Computed values

* Zr2Ti2CN3 (R3m), neutral Ti vacancy (next to 6 N), 32-atom cell: DFT (PBEsol) density of electronic states g(E) within roughly 0.4 eV on either side of the Fermi level 0.271 states/eV per atom
* ZrTi2H3 (Ama2), neutral Ti_Zr, 24-atom cell: DFT (PBE) density of electronic states g(E) within roughly 0.4 eV on either side of the Fermi level 0.665 states/eV per atom
* trigonal Te (P3221), (0001) surface, 7.9 Å film: DFT (PBE) calculated VBM–CBM gap 0.0 eV [measured: bulk Te (P3121): band gap = 0.32 eV (300 K, direct)]
* (100) MnP-type NiSi surface, 10.3 Å film: PET-OMat-S (machine-learned potential) specific surface energy 2.0 J m-2
* rocksalt RbCl (Fm-3m): DFT (PBEsol) formation enthalpy -2.0 eV/atom [measured: formation enthalpy = -2.256 eV/atom (298 K)]
* (111) Cu3Au-type ZrIr3 surface, 6.9 Å film: DFT (PBE) mean NN distance 2.751 angstrom, slab thickness d between the centres of the outermost atoms 4.572 angstrom, shortest nearest-neighbor distance 2.737 angstrom
* zincblende CuCl (F-43m): HSE06 hybrid DFT calculated direct gap Eg,dir 2.434 eV [measured: band gap = 3.4 eV]
* (111) L12 MnNi3 surface (Pm-3m), 6.2 Å film: DFT (PBE) mean NN distance 2.491 angstrom, slab thickness d between the centres of the outermost atoms 4.221 angstrom, shortest nearest-neighbor distance 2.485 angstrom
* (110) zincblende SnC surface, 7.1 Å film, hydrogen-capped: HSE06@PBE EA 2.1 eV
* HfSSe (P3m1), freestanding sheet, 3 layers: r2SCAN meta-GGA direction-averaged hole mass mh (harmonic mean) 0.231 m0
* L12 MnPt3, Au_Mn, 1 in 8: DFT (PBE) unit-cell parameter a 3.936 angstrom, ⟨dNN⟩ (dopant site, 12-fold coordination) 2.829 angstrom, relative variation of the volume per atom 0.769 %
* hexagonal NiSe (P63/mmc): PET-OMat-S (machine-learned potential) formation enthalpy -0.2 eV/atom [measured: NiSe (phase not stated): formation enthalpy = -14.1 kcal/mol, or -0.306 eV/atom (298 K)]
* Li3Au (Fm-3m): r2SCAN meta-GGA density of electronic states g(E) within roughly 0.4 eV on either side of the Fermi level 0.308 states/eV per atom
* W2TiVS5Te3 (Cm): PBE+D3(BJ) formation enthalpy -0.7 eV/atom
* ZrCl3 (P63/mcm), under +1.6% of biaxial strain in the (0001) plane: rev-vdW-DF2 (remark: doubtful: the k-points may have missed a band edge, or a crossing of bands) density of electronic states g(E) within roughly 0.4 eV on either side of the Fermi level 0.506 states/eV per atom
* GaAlP2 (P-4m2), Si substituting for Ga, 1 in 8: DFT-LDA (remark: doubtful: it includes the strain energy of another functional's geometry) substitution energy E_sub 1.2 eV
* SnGeSe2 (Pmc21), freestanding sheet, 1 layer: HSE06@PBE (remark: doubtful) EA 3.5 eV
* In2AlPAs2 (Cm), (010) surface, 6.2 Å film: DFT-LDA EA 5.0 eV
* B2 SiRu: DFT (PBEsol) density of electronic states g(E) within roughly 0.4 eV on either side of the Fermi level 0.154 states/eV per atom
* RuNiAl3 (I4mm): DFT (PBEsol) second-order elastic constant C33 272.0 GPa, second-order elastic constant C44 105.7 GPa
* Tl2O (R-3m), sheet, 3 layers: r²SCAN+D3(BJ) ionization potential (IP) 4.9 eV
* Co2HfSi2 (I4/mmm): DFT-LDA density of electronic states g(E) within roughly 0.4 eV on either side of the Fermi level 0.552 states/eV per atom
* (11-20) CaMn2P2 surface (P-3m1), 3.7 Å film: DFT (PBE) total magnetic moment per atom 1.3 μB/atom
* Mo3WSe2Te6, freestanding sheet: PW91+SOC (remark: doubtful: it includes the strain energy of another functional's geometry) mixing energy relative to isostructural W2SeTe3 and Mo2SeTe3 sheets 0.452 meV per atom
* HfPdSi (Pnma), neutral Pd-on-Hf antisite, 24-atom cell, from the pure elements: DFT (PBEsol) (remark: doubtful: it includes the strain energy of another functional's geometry) E_form 2.2 eV
* PtZnO2 (P4/nmm), freestanding sheet, 2 layers: rev-vdW-DF2 (remark: doubtful: the result may have an error that comes from the set-up or the analysis) CBM effective mass 0.15 m0
* α-AgAlO2, Mg_Al, 1 in 7: DFT (PBEsol) net magnetic moment of the simulation cell (spin only) 1 μB, largest atomic spin magnetic moment 0.080 μB
* AlSb (F-43m), (110) surface, 10.9 Å film: DFT (PBE) ionization potential (IP) 4.8 eV [measured: ionisation energy = 5.22 eV ((110) face)]
* Ga2PAs (Cm), neutral H interstitial, under -0.75% of biaxial strain in the (11-20) plane ({110} on the underlying cubic axes), 36-atom cell, from the pure elements: r²SCAN+rVV10 (remark: doubtful: it includes the strain energy of another functional's geometry) E_form 2.0 eV
* (100) rutile SnO2 surface, 9.6 Å film: PBE+D3(BJ) (remark: doubtful: it includes the strain energy of another functional's geometry) specific surface energy 1.4 J m-2
* (100) Pb2SnTiO6 surface (I4/m), 11.4 Å film: DFT (PBEsol) EA 4.0 eV
* (110) LaNiSi surface (I41md), 4.4 Å film: DFT (PBEsol) density of electronic states g(E) within roughly 0.2 eV on either side of the Fermi level 0.861 states/eV per atom